Computed values

We ran r2SCAN+U on LiFe<sub>3</sub>O<sub>4</sub> (P-1, no. 2) and found that its principal component of the electric field gradient at the lithium site is -0.084 ×10²¹ V/m², its lithium electric field gradient (EFG) asymmetry parameter is 0.99, its size of the Li NMR quadrupolar coupling C<sub>Q</sub> is 0.082 MHz and its position of the highest-frequency peak in the lithium NQR spectrum is 0.047 MHz.
We ran r2SCAN+rVV10 on rhombohedral Sb and found that its principal component of the electric field gradient at the antimony site is -5.95 ×10²¹ V/m², its antimony electric field gradient (EFG) asymmetry parameter is 0.00, its size of the Sb NMR quadrupolar coupling C<sub>Q</sub> is 78.1 MHz and its position of the highest-frequency peak in the antimony NQR spectrum is 23.4 MHz. Experiment gives it a quadrupole coupling of 71.613 MHz (for Sb, for ¹²¹Sb, at 298 K, by nuclear quadrupole resonance, on a polycrystal) and an NQR frequency of 21.51 MHz (for Sb, for ¹²¹Sb, at room temperature, by pulsed nuclear quadrupole resonance, on a powder).
When Y<sub>3</sub>Zr (P-6m2, no. 187) is calculated with r2SCAN meta-GGA, the principal component of the electric field gradient at the zirconium site is 9.85 ×10²¹ V/m², the zirconium electric field gradient (EFG) asymmetry parameter is 0.00, the size of the Zr NMR quadrupolar coupling C<sub>Q</sub> is 41.9 MHz and the position of the highest-frequency peak in the zirconium NQR spectrum is 12.6 MHz.
When NaCuHfS<sub>3</sub> (P2<sub>1</sub>/m, no. 11) is calculated with r2SCAN meta-GGA, the principal component of the electric field gradient at the sodium site is 0.43 ×10²¹ V/m², the sodium electric field gradient (EFG) asymmetry parameter is 0.03, the size of the Na NMR quadrupolar coupling C<sub>Q</sub> is 1.08 MHz, the position of the highest-frequency peak in the sodium NQR spectrum is 0.538 MHz, the principal component of the electric field gradient at the copper site is 1.95 ×10²¹ V/m² and the copper electric field gradient (EFG) asymmetry parameter is 0.23.